Simulation summary

clinoenstatite-type magnesium metagermanate, Ni-on-Mg substitution (site 1 of 2), site fraction 1/8 by DD-r²SCANH → calculated maximum bandgap in the neighbourhood of the Fermi energy 6.291 eV, calculated energy gap between occupied and unoccupied states 6.291 eV, total spin magnetic moment of the cell 2 μB, largest on-site spin moment 1.807 μB; vs expt.: undoped MgGeO3 (Pbca): optical gap = 5.68 eV (polycrystal, 295 K, diffuse reflectance)
cubic double perovskite Cs2KInCl6(110), 15.4 Å thick by mTASK → VBM depth below vacuum 7.02 eV
NbV3S8 (space group Imm2) by r²SCAN+D3(BJ) → formation energy from the elements -1.15 eV/atom
CrNi5 (space group P4/mmm) by MACE-MPA-0 (machine-learned potential) → volume 11.0 Å3/atom
CaPd4Ga2Al (space group R-3m), neutral Pd vacancy (14-fold site), 32-atom cell, from the pure elements by DFT-HSE06 (remark: doubtful: it includes the strain energy of another functional's geometry) → formation energy E_f 1.99 eV
Sn3Si11C2 (space group P3m1) by HSEsol → density of states N(E) averaged over approximately EF ± 0.4 eV 0.070 states/eV per atom
In3B2PAs4(100) (space group Imm2), 7.6 Å thick by DFT-r2SCAN → surface formation energy 0.42 J m⁻²
Sn3Ge8Si (space group Cm), neutral Sn self-interstitial, 36-atom cell, chemical potentials of the pure elements by DFT-PBEsol (remark: doubtful) → formation energy E_f 2.05 eV
Sc4Pd2CuGa (space group R-3m), neutral Pd antisite on the Sc site (8-fold site), periodic cell with 32 atoms by r²SCAN+SOC → density of states N(E) averaged over approximately EF ± 0.4 eV 0.615 states/eV per atom
CdP2 (space group Pna21), Cu substituting for P (site 1 of 2), 1 in 16 by evGW0@r²SCAN → calculated maximum bandgap in the neighbourhood of the Fermi energy 1.535 eV, calculated energy gap between occupied and unoccupied states 1.535 eV; vs expt.: undoped CdP2 (phase not stated): band gap = 2.02 eV
vacancy-ordered double perovskite rubidium hafnium chloride(111) (space group Fm-3m), 17.5 Å thick by DFT-r2SCAN → surface formation energy 0.08 J m⁻²
NiBiO4 (space group I41md), (110) surface, 9.5 Å film by DFT-r2SCAN → net magnetization 0.17 Bohr magnetons per atom
TbScGe (space group I4/mmm), (001) surface, 7.7 Å film by DFT-PBEsol → surface formation energy 0.87 J m⁻²
Nb3MoRu (space group Cmcm), (110) surface, 8.7 Å film by optPBE-vdW → workfunction 4.08 eV
AlBNP(11-20) (space group P3m1), 7.9 Å thick by DFT-HSE06 → calculated min. direct gap 2.597 eV
Ba2Au2SnAs(11-20) (space group P-6m2), 9.2 Å thick by DFT-r2SCAN → workfunction 3.37 eV
AsNbO4 (space group P-1) by SevenNet-0+D3(BJ) (machine-learned potential) → formation energy from the elements -1.95 eV/atom
Sc3Hf2Ti3N8 (space group C2/m) by SevenNet-0 (machine-learned potential) → volume 10.9 Å3/atom
Co3PdNi4 (space group R3m), Cu-on-Ni substitution (site 2 of 4), Cu doping level: 6.25% by DFT-r2SCAN → density of states N(E) averaged over approximately EF ± 0.4 eV 1.034 states/eV per atom, spin polarization near the Fermi level -71.94 %, total spin magnetic moment of the cell 34.19 μB, largest on-site spin moment 2.057 μB
Mo20B11C (space group C222) by DFT (LDA) → density of states N(E) averaged over approximately EF ± 0.4 eV 0.533 states/eV per atom
Ga2PSb (space group P1), neutral P antisite on the Ga site (site 5 of 6), periodic cell with 24 atoms by DFT-r2SCAN → average displacement of first-nearest-neighbor atoms away from the defect site 0.016 Å, largest displacement magnitude among host-lattice atoms 0.111 Å
WMoSiGe3(010) (space group Cm), 8.2 Å thick by DFT-r2SCAN → average distance from each atom to its closest neighbor 2.587 Å, film thickness measured between the outermost atomic centers 6.742 Å, shortest interatomic contact 2.484 Å
Co2Pt2NiAl, thin (110)-oriented layer, ~8 Å thick by DFT-PBEsol → density of states N(E) averaged over approximately EF ± 0.2 eV 1.184 states/eV per atom, spin polarization near the Fermi level -46.60 %, largest on-site spin moment 2.039 μB
EuZnCuGa2 (space group I212121) by DFT-PBEsol (remark: doubtful) → E_mix (ref. EuCu2Ga2 and EuZn2Ga2, both P4/nmm) -1.921 meV atom⁻¹